DFT results

Compound; Space group; System; experiment; Theory; Result
cubic HfO₂; Pa-3; -; HfO2 (monoclinic, P21/c): smallest direct gap 5.61 eV (powder, 300 K, diffuse reflectance); GW (G0W0@PBEsol); "computed minimum direct energy gap 6.074 eV; 50th-percentile optical transition energy 10.66 eV"
rhombohedral Ge₂S₃; R-3; -; -; HSE06; computed bandgap energy 0.81 eV
monoclinic LiH₄PCO₃; P2₁/c; -1.2% strain applied along the [010] axis; unstrained LiH4PCO3 (P21/c): volume 9.95 Å³/atom (85 K, diffraction); r2SCAN+D3(BJ); mean atomic volume 9.6 Å³/atom
FeIr2Zn; P4/mmm; -; -; r2SCAN+SOC; "density of electronic states g(E) within roughly 0.4 eV on either side of the Fermi level 0.681 states/eV per atom; largest local spin magnetic moment μ_spin 2.934 μB; highest atom-resolved orbital moment m_L in absolute value 0.093 μB"